Formula & Symmetry & System & expt. & Method & Average volume per atom [A^3/atom] \\
\hline
rutile stannic oxide & P4$_{2}$/mnm & under uniaxial strain of -1% in the [001] direction & unstrained SnO2 (P42/mnm): volume = 11.92 Å³/atom (diffraction) & rigid-ion Morse (force field) & 11.9 \\
LaPdGe$_{2}$Si & I4mm & biaxially strained by +2% in the (100) plane & - & LDA & 19.1 \\